Simulation summary

When neutral P_Ga (site 1 of 2) in AlGa2InP4 [#38] (supercell size: 32 atoms, reference: pure elements) is calculated with r²SCAN, the formation energy E_f is 2.9 eV.
We ran rVV10 on WMoCr4S4Se8 [#8] (remark: doubtful) and found that its atomic volume is 20 Å^3/atom.
We ran PET-OMat-S (machine-learned potential) on WCrFeAl [F-43m] and found that its softest optical mode frequency at q = 0 (negative if unstable) is 169.5 cm^-1.
When As_Zn in monoclinic WZnO4 (on 1 of 4 sublattice sites) is calculated with r2SCAN+D3(BJ)-ATM, the total magnetic moment per cell is 1 μB and the largest local magnetic moment (spin contribution) is 0.223 μB.
We ran HSE06+D3(BJ) on Al substituting for Ti in TiS3 [P21/m] (1 in 8) (remark: doubtful) and found that its calculated largest energy gap near the Fermi level is 0.742 eV, its total magnetic moment per cell is 0.500 μB and its largest local magnetic moment (spin contribution) is 0.091 μB. When undoped TiS3 (P21/m) is measured, the optical gap is 1.0 eV (rounded literature value).
When neutral Te_As (site 1 of 2) in Y6As3TeS2 [#12] (36-atom host supercell) is calculated with r²SCAN, the N(E) within ~0.4 eV of E_F is 0.340 states/eV per atom.
When a LiKO(001) slab [#64] (thickness t = 6.4 Å) is calculated with r2SCAN+D3(BJ)-ATM, the electron affinity is 1.6 eV.
We ran r²SCAN on a (001)-oriented film of BiZnTi (~14 Å slab cut parallel to {001} of the tetragonal parent structure, with Sn occupying the outermost Bi sites) and found that its N(E) within ~0.2 eV of E_F is 0.493 states/eV per atom.